Within TASK, ZnGa2SnN4 in I-42m is found to have a theoretical smallest direct gap of 1.605 eV. Within GLLB-SC, CdZn3Se4 in P-4m2 is found to have a theoretical band gap of 1.86 eV. Experimentally, CdZn3Se4 (alloy, F-43m) has a band gap of 2.46 eV (film, 15 K, photoluminescence). Within vdW-DF-C09, Li4AgCl5 in #160 is found to have a theoretical band gap of 2.83 eV. Zr2Ir2BiSb in #115 was studied in optB88-vdW, where its hole mass (harmonic mean over directions) equals 0.245 m_e. Within HSE06, RbBrF2 in #194 (under +0.75% shear between [0001] and [1-100]) is found to have a theoretical band gap of 4.63 eV. Within HSE06, YScGe in #129 is found to have a lowest optical phonon at the zone centre (negative if imaginary) of 101.2 cm⁻¹. tetragonal PbTiO3 in P4mm (+3% biaxial strain in the (100) plane, other dimensions held) was studied in HISS, where its theoretical smallest direct gap equals 4.489 eV. Within PBEsol, ZrPtIn in #189 is found to have a theoretical band gap of 0.00 eV. Within HSE06+D3, LuHAt2 in #194 (at p = 2 GPa) is found to have a change in volume of -7.909 %. CdHg5S4Te2 in #156 was studied in Stillinger-Weber (force field), where its lowest optical phonon at the zone centre (negative if imaginary) equals 23.40 cm⁻¹. Y2ScInO in #123 was studied in r²SCAN, where its energy of formation equals -1.60 eV per atom. Within HSE06, Mg2CdHg4S7 in #160 (+1% equibiaxial strain in (0001)) is found to have a theoretical smallest direct gap of 1.079 eV, an energy relative to the unstrained cell of 1.610 meV/atom and a mean in-plane stress, positive in tension of 1.031 GPa. Within PBEsol, Ta4V3 in #191 (remark: without LO-TO splitting) is found to have a top optical phonon of 301 cm⁻¹. Within BEEF-vdW, Y6InBiCO in #216 is found to have an energy of formation of -1.02 eV per atom. Within PBEsol, Ca2ZnF6 in #164 is found to have an energy of formation of -3.25 eV per atom. bismuth telluride (Bi2Te3) in #160 was studied in r2SCAN+D3(BJ), where its energy relative to the R-3m structure equals 13.82 meV/atom. Within r2SCAN+D3(BJ)-ATM, Rb2PdOSe in #44 is found to have a volume of 23.6 Å³ per atom. Within SCAN+rVV10, Na2GeSeTe in P21/m is found to have a theoretical band gap of 0.90 eV. Zr4Ti4SiGe3 in I4mm was studied in r2SCAN+SOC, where its volume equals 18.0 Å³ per atom. MgCu4Zn2Ga in P4/mmm was studied in r2SCAN+SOC, where its density of states within about 0.2 eV of the Fermi level equals 0.211 states/eV per atom. W8Hg in I4/mmm (on the lattice of Ta8Hg) was studied in PBEsol, where its lowest optical phonon at the zone centre (negative if imaginary) equals 28.18 cm⁻¹. Within MS2, B4PAsSb2 in #38 is found to have a theoretical band gap of 0.99 eV. B2 VRu in #221 (ε_[111] = +1.5%, uniaxial) was studied in r²SCAN, where its density of states within about 0.2 eV of the Fermi level equals 1.544 states/eV per atom, its mean Fermi velocity equals 3.128 10⁵ m/s, its energy relative to the unstrained cell equals 2.457 meV/atom and its uniaxial stress, positive in tension equals 3.855 GPa. Within HSE06, ordered Ge0.5Si2.5C in #38 (at p = 4.5 GPa) is found to have a density of states within about 0.2 eV of the Fermi level of 0.048 states/eV per atom.